BLYP predicts that rhombohedral CsGeCl3 (R3m) (remark: it relaxed far from the starting structure) has a unit cell dimension a of 7.797 Å and a lattice parameter c of 11.372 Å.
When LiInS2 (Pna21) is measured, a = 6.874, b = 8.033, c = 6.462 Å (orthorhombic wurtzite-type (beta-NaFeO2 type), Pna21 setting, X-ray diffraction, on the paper's own axes). AM05 predicts that β-NaFeO2-type LiInS<sub>2</sub> has a unit cell dimension a of 6.930 Å, a length of lattice vector b of 8.107 Å and a lattice parameter c of 6.521 Å.
Experimentally, RhGe (Pnma) has a = 5.7, b = 3.25, c = 6.48 Å (diffraction, on the paper's own axes). revPBE gives RhGe (Pnma) a unit cell dimension a of 5.734 Å, a length of lattice vector b of 3.364 Å and a lattice parameter c of 6.510 Å.
PBE+D3 gives Ag7 P3 Pb1 S12 (P2<sub>1</sub>/c, monoclinic) a unit cell dimension a of 10.729 Å, a length of lattice vector b of 9.730 Å, a lattice parameter c of 21.049 Å and a unit cell parameter beta of 118.92 deg.
r2SCANh gives KZn4(BO3)3 (P2/c) a unit cell dimension a of 6.881 Å, a length of lattice vector b of 4.982 Å, a lattice parameter c of 12.512 Å and a unit cell parameter beta of 92.88 deg.
As measured, CaGeO3 (Pnma) has a = 5.269, b = 7.445, c = 5.261 Å (diffraction, on the paper's own axes). r2SCAN0 predicts that orthorhombic CaGeO<sub>3</sub> perovskite has a unit cell dimension a of 5.238 Å, a length of lattice vector b of 7.392 Å and a lattice parameter c of 5.224 Å.
Measurements on I5 Nb1 (P-1) find a = 7.591, b = 10.322, c = 6.977 Å (X-ray diffraction, on the paper's own axes). r2SCAN-L predicts that I5 Nb1 (P-1, triclinic) has a unit cell dimension a of 7.248 Å, a length of lattice vector b of 7.845 Å, a lattice parameter c of 10.594 Å, a unit cell angle ∠(b, c) of 109.28 deg, a unit cell parameter beta of 91.07 deg and a γ of 116.09 deg.
Measurements on B6 Cl1 K3 O10 (R3m) find a = 10.075, c = 8.864 Å (296 K, diffraction). r2SCAN+D3 gives B6 Cl1 K3 O10 (R3m, rhombohedral) a unit cell dimension a of 10.049 Å and a lattice parameter c of 8.781 Å.
Experimentally, B12 Ga3 I1 K3 S12 Sm1 (P6322) has a = 12.921, c = 9.318 Å (293 K, diffraction). LAK gives B12 Ga3 I1 K3 S12 Sm1 (P6<sub>3</sub>22, hexagonal) a unit cell dimension a of 12.937 Å and a lattice parameter c of 9.413 Å.
Experimentally, Ca1 I2 (P-3m1) has a = 4.48 Å (CdI2 type). vdW-DF-cx predicts that Ca1 I2 (P-3m1, trigonal) has a unit cell dimension a of 4.436 Å and a lattice parameter c of 6.982 Å.
Experimentally, Mn1 O4 Pb2 (P-421c) has a = 12.773, c = 5.142 Å (diffraction). rVV10 predicts that Mn1 O4 Pb2 (P-42<sub>1</sub>c, tetragonal) has a unit cell dimension a of 12.953 Å and a lattice parameter c of 5.221 Å.
BEEF-vdW predicts that WAl4 (Cm) has a unit cell dimension a of 5.272 Å, a length of lattice vector b of 17.789 Å, a lattice parameter c of 5.232 Å and a unit cell parameter beta of 99.97 deg.
As measured, NaFeO2 (Pna21) has a = 5.672, b = 7.136, c = 5.377 Å (diffraction, on the paper's own axes). B3LYP predicts that NaFeO2 (Pna21) has a unit cell dimension a of 5.744 Å, a length of lattice vector b of 7.087 Å and a lattice parameter c of 5.450 Å.
When As1 I3 (R-3) is measured, a = 7.215, c = 21.468 Å. BLYP predicts that As1 I3 (R-3, rhombohedral) (remark: it relaxed far from the starting structure) has a unit cell dimension a of 11.580 Å and a lattice parameter c of 39.198 Å.
Experimentally, Mo2 N1 (I41/amd) has a = 4.21, c = 8.06 Å (tetragonal). AM05 gives Mo2 N1 (I4<sub>1</sub>/amd, tetragonal) a unit cell dimension a of 4.207 Å and a lattice parameter c of 7.937 Å.
revPBE+D3 gives BaGa2Ge2O8 (P21/c) a unit cell dimension a of 8.941 Å, a length of lattice vector b of 10.014 Å, a lattice parameter c of 9.236 Å and a unit cell parameter beta of 90.19 deg.
Experiment gives Au1 I1 Te1 (P21/c) a = 7.313, b = 7.624, c = 7.255 Å (crystal structure determination, on the paper's own axes). HSEsol gives Au1 I1 Te1 (P2<sub>1</sub>/c, monoclinic) a unit cell dimension a of 7.463 Å, a length of lattice vector b of 7.732 Å, a lattice parameter c of 7.231 Å and a unit cell parameter beta of 106.89 deg.
Measurements on Cu1 Nb3 O8 (P21/c) find a = 7.536 Å (powder X-ray diffraction, on the paper's own axes). LAK predicts that Cu1 Nb3 O8 (P2<sub>1</sub>/c, monoclinic) has a unit cell dimension a of 7.639 Å, a length of lattice vector b of 5.079 Å, a lattice parameter c of 15.521 Å and a unit cell parameter beta of 106.95 deg.
Experiment gives As3 Sn4 (R-3m) a = 4.09, c = 36.06 Å (laitakarite type). GGA-PBE predicts that As3 Sn4 (R-3m, rhombohedral) has a unit cell dimension a of 4.150 Å and a lattice parameter c of 36.819 Å.
RPBE gives inverse spinel NiFe<sub>2</sub>O<sub>4</sub> (Imma, orthorhombic) a unit cell dimension a of 5.969 Å, a length of lattice vector b of 5.990 Å and a lattice parameter c of 8.383 Å.
As measured, Ba1 O5 Y2 Zn1 (Pnma) has a = 7.07, b = 12.337, c = 5.709 Å (orthorhombic green phase (BaY2CuO5 type), (Pbnm setting, x-ray powder Rietveld refinement, on the paper's own axes). B3LYP gives Ba1 O5 Y2 Zn1 (Pnma, orthorhombic) a unit cell dimension a of 12.436 Å, a length of lattice vector b of 5.755 Å and a lattice parameter c of 7.164 Å.
Experimentally, TiCr2 (P63/mmc) has a = 4.9, c = 7.927 Å (hexagonal, high-temperature form). AM05 gives C14 TiCr2 (P63/mmc) a unit cell dimension a of 4.820 Å and a lattice parameter c of 7.738 Å.
When MnB2 (P6/mmm) is measured, a = 3.009, c = 3.039 Å. r2SCAN+D4 gives AlB2-type MnB<sub>2</sub> a unit cell dimension a of 2.996 Å and a lattice parameter c of 2.998 Å.
Measurements on Mg (P63/mmc) find a = 3.2, c = 5.2 Å. r²SCAN predicts that hcp Mg (P63/mmc) has a unit cell dimension a of 3.180 Å and a lattice parameter c of 5.156 Å.